With r2SCAN, of the electrons alone, at long wavelengths, we obtain for orthorhombic Ba2Ta2O7 (Cmcm) a n_max − n_min of 0.117 and a RI of 2.078. Calculations on orthorhombic Zn3Ru8Te19 (Pmn21) with DFT (r2SCAN) yield a theoretical direct gap E_g^dir of 0.85 eV. With DFT (r2SCAN), we obtain for the (112) surface of Cu2AuVSe4 (P-42c) (remark: may be polar) a surface energy σ of 0.51 J/m². With DFT (PBEsol), we obtain for tetragonal Sc2BC2 (I4/mmm) a theoretical bandgap energy of 0.00 eV. With DFT (r2SCAN), we obtain for tetragonal Mn2CoNi4Cu (I4/mmm) a net magnetic moment μ of 1.44 μB per atom. With DFT (r2SCAN), we obtain for KNa3Ba4Mg4Ga4Se16 (C2) a maximum piezoelectric energy-harvesting FOM (e31,f)²/(ε_0ε_r) of 10.4 GPa. Calculations on cubic Ce3Be3Cr2O12 (Ia-3d) with r2SCAN+U (remark: the crystal is unstable) yield an energy liberated by reaction with solid H2O of 1.89 eV per molecule. Calculations on monoclinic MnRhO4 (P21/c) with r2SCAN+U (remark: the magnetic order is undecided) yield a net magnetic moment μ of 0.33 μB per atom. Calculations on rhombohedral NaPbZrVO6 (R3m) (start: r²SCAN) with GW (G0W0 from r2SCAN) yield a theoretical bandgap energy of 3.34 eV. Calculations on hexagonal Li2C2 (P63/mmc) with r2SCAN+rVV10 yield a volume per atom of 12.1 Å³/atom. Experimentally, Li2C2 (Immm) has a volume of 11.99 Å³/atom (diffraction). With r2SCAN+U, we obtain for rhombohedral Cu2O3 (R-3c) a largest local moment of 0.88 Bohr magnetons, a J_s of 0.00 T and an energy by which FM order is favored over the best competing order of -99 meV per magnetic atom. With Boltzmann equation in the hybrid HSE06, we obtain for tetragonal LaZnPO (P4/nmm) (temperature: 300) a κ_l,avg (HSE06, T = 300 K) of 8.1 W/(m·K), a min. principal κ_L (300 K, BTE, HSE06) of 3.32 W/(m·K), a κ_ph anisotropy ratio (max/min, 300 K, HSE06-BTE) of 3.17, an average phonon broadening relative to mode frequency at 300 K from the BTE with the HSE06 hybrid functional of 1.91 % and a wave-like tunneling fraction of κ_L at 300 K from the Boltzmann transport equation with HSE06 of 1.55 %. Calculations on tetragonal Tl2In3Ga3Te14(1 1 0) surface (I-4) with DFT (r2SCAN) yield a surface energy σ of 0.17 J/m². Calculations on orthorhombic GaO (Pnnm) with DFT (r2SCAN) yield a crystallographic density D_x of 4.61 g/cc, an energy relative to the most stable decomposition products of 37 meV per atom and an energy of cohesion of 4.57 eV/atom. With DFT (PBEsol), we obtain for V-phase Sc2AlSi2(3 1 0) surface a surface energy σ of 1.47 J/m². With DFT (r2SCAN), we obtain for tetragonal Sc2ZrNb2Sn2H8 (P4/mmm) a crystallographic density D_x of 5.77 g/cc, an energy relative to the most stable decomposition products of 55 meV per atom, an energy of cohesion of 3.91 eV/atom and a DOS at E_F of 0.27 per eV per atom. Calculations on tetragonal ThOSe (P4/nmm) with a fit to the RPA's screening (on r2SCAN's bands) yield a screening parameter μ of 1.38 Å⁻¹. Calculations on rhombohedral MgCdZn2Te4 (R3m) (carriers: both) with hybrid DFT (HSE06) yield a HSE06 minimum direct VB1–VB2 splitting near the VBM of 0.14 eV and a HSE06 DOS effective mass m*_d (electron or hole, whichever is larger) of 0.61 m_e. With HSE06 with spin-orbit coupling where it matters, averaged at 300 K, over all directions, we obtain for monoclinic Ge4Te3Se (P2/c) a direction-averaged hole mass from HSE06 of 0.10 m_e. Calculations on trigonal Mg(BF4)2 (P-3m1) with DFT (r2SCAN) yield a volume per atom of 11.6 Å³/atom. With r2SCAN+rVV10, we obtain for monoclinic PdSiS3(2 0 -1) surface (C2/m) a surface energy σ of 0.17 J/m². Calculations on triclinic Ag3CuZn4Ge2Si2Te12 (P1) with DFT (r2SCAN) yield a K_0 of 28 GPa. Calculations on half-Heusler FeZrTe with DFT (PBEsol) yield a crystallographic density D_x of 8.40 g/cc and an energy relative to the most stable decomposition products of 38 meV per atom. Calculations on Mg4VO5 (I4/m) (temperature: 300) with r2SCAN+U yield a four-phonon scattering fraction for heat-carrying modes at 300 K from the Boltzmann transport equation with r2SCAN+U of 6.1 %, a phonon mean free path at 50% cumulative lattice thermal conductivity at 300 K (BTE, r2SCAN+U) of 71.5 nm and a gain in phonon thermal conductivity at 300 K with a single isotope per element (r2SCAN with a Hubbard U) of 5.2 %. With r2SCAN with spin-orbit coupling, we obtain for rhombohedral Bi2Te3 (R-3m) an E_inv (r2SCAN, negative for inverted bands) of -0.46 eV. With r2SCAN, of the electrons alone, at long wavelengths, we obtain for monoclinic TiGeO4 (P21/c) a n_max − n_min of 0.162 and a RI of 2.358. With r2SCAN+U, we obtain for monoclinic BaV2O6 (C2) a K_0 of 25 GPa. When BaV2O6 (C222) is measured, the bulk modulus is 50 GPa (powder X-ray diffraction in a diamond anvil cell below 4 GPa). Calculations on orthorhombic Na2Li2B2O5 (Cmcm) with DFT (r2SCAN) yield an enthalpy of formation of -2.39 eV/atom. Calculations on trigonal LiMgAlF6 (P312) (temperature: 300) with Boltzmann equation in PET-MAD, on a structure that the potential relaxed and DFT didn't yield an orientationally averaged κ_ph at T = 300 K from the BTE with MLIP force constants of 4.07 W/(m·K), a phonon thermal conductivity in the direction of highest conductivity at 300 K from Boltzmann transport calculations with an ML potential of 4.93 W/(m·K), a lattice thermal conductivity along the least conductive direction at 300 K (BTE, machine-learned potential) of 2.34 W/(m·K), a max-to-min anisotropy ratio of the phonon thermal conductivity at 300 K from BTE calculations with a machine-learned force field of 2.11, an isotopically pure mean κ_L at 300 K (MLIP, BTE) of 4.08 W/(m·K) and an average phonon linewidth-to-frequency ratio at 300 K from the Boltzmann transport equation with a machine-learned interatomic potential of 6.30 %. Calculations on trigonal GeNbSbO6 (P3) with hybrid DFT (HSE06) yield a theoretical bandgap energy of 3.03 eV. Calculations on V2O5 (P21/m) with r2SCAN+U yield a volume per atom of 14.9 Å³/atom. As measured, V2O5 (Pmmn) has a volume of 12.65 Å³/atom (diffraction). With r2SCANh, we obtain for Sc2WO6 (P321) (remark: without LO-TO splitting) a top zone-centre optical mode of 867 cm^-1.